Simulation summary

In the lab, GeSe (orthorhombic alpha-GeSe, Pnma) shows a = 10.833, b = 3.836, c = 4.395 Å (single crystal, 250.7 K, Pnma setting, single-crystal XRD, on the paper's own axes). In the lab, unstrained GeSe (orthorhombic, Pnma) shows a density of 5.52 g/cm³. r2SCAN+rVV10 predicts that α-GeSe in Pnma (-1.5% uniaxial strain along [010]) has a lattice parameter a of 11.02 Å, a b-axis lattice constant of 3.747 Å, a c lattice constant of 4.602 Å, a ρ of 5.299 g/cc, a mean nearest-neighbour (NN) spacing of 2.550 Å and a shortest Se nearest-neighbour distance of 2.550 Å.